Calculated properties

When Mg0.2Zn0.8O (P63mc) is measured, the electron affinity is 3.7 eV (film, UPS and UV-vis Tauc gap). With DFT-PBEsol, we obtain for a (110)-oriented surface of ordered Mg0.2Zn0.8O in #139 (thickness t = 6.4 Å) an electron affinity (EA) of 3.9 eV.

With DFT-PBE, we obtain for a (11-20)-oriented surface of NaYS2 (sodium yttrium sulfide) in #166 (thickness t = 7.9 Å) an electron affinity (EA) of 2.6 eV.